Simulation summary

According to hybrid DFT (HSE06), La$_{2}$Hf$_{2}$SiO$_{9}$ (C2/m) has a calculated band gap of 5.83 eV.
At the DFT (PBEsol) level, Co$_{2}$Sn$_{3}$ (R$\bar{3}$c) shows a density of states within about 0.2 eV of the Fermi level of 0.842 states/eV per atom and an energy relative to the P63/mmc structure of 27.01 meV/atom.
At the DFT (r2SCAN) level, ordered YAs$_{0.5}$Sb$_{0.5}$ (P3m1) shows a density of states within about 0.4 eV of the Fermi level of 0.145 states/eV per atom and an energy relative to the P63/mmc order of 36.32 meV/atom.
At the DFT (PBEsol) level, CaLa$_{2}$SiO$_{6}$ (R$\bar{3}$) shows a static dielectric constant of 24.2.
At the DFT (r2SCAN) level, SrCaZnS$_{3}$ (Cmcm) (on the lattice of BaCaZnS3) shows a mean distance to the nearest neighbour of 2.566 Å and a mean distance from the Sr site to its 6 nearest neighbours of 3.145 Å.
According to hybrid DFT (HSE06), BaPdBN (P4/nmm) has a density of states within about 0.2 eV of the Fermi level of 0.059 states/eV per atom.
At the WC level, SnTe (tin telluride) (Pm$\bar{3}$m) (at 2 GPa) shows a density of states within about 0.2 eV of the Fermi level of 0.677 states/eV per atom and a mean Fermi velocity of 8.675 10⁵ m/s.
At the PET-MAD-S 1.6 (machine-learned potential) level, Hf$_{5}$TiC$_{2}$N$_{4}$ (C2/m) (+0.5% biaxial strain in the (001) plane) shows a volume of 11.7 Å³/atom.
At the optPBE-vdW level, GeP$_{2}$O$_{6}$F$_{2}$ (P$\bar{3}$) shows a calculated band gap of 5.27 eV.
At the MACE-MPA-0 (machine-learned potential) level, PdCo$_{2}$Ge$_{2}$ (P4/mbm) shows a shear modulus (Hill average) of 50.53 GPa, a Young's modulus (Hill average) of 136.8 GPa, an elastic constant C11 of 232.3 GPa, an elastic constant C12 of 151.8 GPa, an elastic constant C13 of 96.68 GPa and an elastic constant C33 of 246.5 GPa.
According to hybrid DFT (HSE06), Ba$_{2}$CoHgO$_{4}$ (P2/m) has a magnetic moment of 0.38 μB/atom.
At the hybrid DFT (HSE06) level, Zn$_{6}$S$_{3}$Se$_{2}$Te (R3m) shows a calculated smallest direct gap of 1.256 eV.
According to evGW@r²SCAN, SrInAlS4 (P4/nbm) has a calculated band gap of 4.27 eV.
At the hybrid DFT (HSE06) level, Fe$_{3}$Pt$_{4}$In (Pmmm) shows a calculated band gap of 0.00 eV.
At the DFT (PBEsol) level, Co$_{2}$Ag$_{2}$Cu$_{3}$ (R3m) (at 6 GPa) shows a lattice constant a of 2.597 Å, a lattice constant c of 44.30 Å, a density of 10.09 g/cm³, a mean distance to the nearest neighbour of 2.521 Å, a shortest distance from Co to its first shell of neighbours of 2.460 Å and a longest distance from Co to its first shell of neighbours of 2.680 Å.
According to DFT (PBEsol), MgZn$_{7}$S$_{5}$Se$_{3}$ (P3m1) has a calculated smallest direct gap of 1.474 eV.
According to HSE12s, ordered Ta$_{0.5}$Nb$_{0.5}$Co$_{2}$ (P$\bar{6}$m2) has a magnetic moment of 1.61 μB/atom.
According to TM, MnFe$_{4}$ (C2/m) has a density of states within about 0.2 eV of the Fermi level of 0.791 states/eV per atom, a spin polarisation near the Fermi level of 41.31 % and a largest spin moment on one atom of 2.194 μB.
According to DFT (r2SCAN), La$_{5}$Y$_{3}$Sb$_{8}$ (R$\bar{3}$m) (+2.25% biaxial strain in the (0001) plane, other dimensions held) has an energy relative to the unstrained cell of 13.24 meV/atom and a mean in-plane stress, positive in tension of 2.746 GPa.
According to mBEEF, Co$_{3}$Pd (P$\bar{6}$m2) (on the lattice of Co3Ni) has a magnetic moment of 1.37 μB/atom.
At the rev-vdW-DF2 level, WSBr$_{4}$ (tungsten thiotetrabromide) (P$\bar{1}$) shows a volume of 28.7 Å³/atom. Measurements on WSBr4 (P21/c) find a volume of 29.21 Å³/atom (diffraction).
According to HSEsol, AuGaCl4 (P-1) (on the lattice of HgGaCl4) has a calculated band gap of 3.23 eV.
According to HISS, MgAt$_{2}$ (I$\bar{4}$2d) has an electron effective mass of 0.24 m_e.
According to DFT-LDA, GeS (germanium monosulfide) (Pmma) has a volume of 25.1 Å³/atom. Experimentally, GeS (Pnma) has a volume of 20.48 Å³/atom (diffraction).
According to PET-OMAD-S (machine-learned potential), HfZrB (P2$_{1}$/m) (P21/m order with 54% unlike pairs) has a volume of 16.2 Å³/atom.
According to DFT (r2SCAN), CdZn$_{4}$S$_{3}$Te$_{2}$ (Imm2) has a lattice constant a of 4.068 Å, a lattice constant b of 4.103 Å, a lattice constant c of 28.81 Å, a density of 5.008 g/cm³ and a mean distance to the nearest neighbour of 2.445 Å.
At the DFT (PBEsol) level, In2GaBSb4 (I-42m) shows an elastic constant C44 of 35.48 GPa, a Poisson's ratio (Hill average) of 0.279, a Vickers hardness (empirical estimate) of 4.197 GPa, a longitudinal speed of sound in a polycrystal of 3.938 km/s, a transverse speed of sound in a polycrystal of 2.179 km/s and an elastic Debye temperature of 237.2 K.
According to hybrid DFT (HSE06), Hf4FeCuP2 (Pm) has a density of states within about 0.2 eV of the Fermi level of 0.377 states/eV per atom.
According to SevenNet-l3i5 (machine-learned potential), Ta3O8 (Pmma) (+0.75% uniaxial strain along [010]) has an energy relative to the unstrained cell of 1.239 meV/atom and a uniaxial stress, positive in tension of 3.816 GPa.
According to MACE-MPA-0 (machine-learned potential), Ta$_{2}$FeZn (P4/mmm) has a bulk modulus of 166 GPa.
At the SevenNet-l3i5 (machine-learned potential) level, BaSrRhH$_{5}$ (Imm2) shows a lowest optical phonon at the zone centre (negative if imaginary) of 84.94 cm⁻¹.
At the DFT (PBEsol) level, La4Fe4AlGa (C2) shows a mean distance from the Fe site to its first shell of neighbours of 2.747 Å.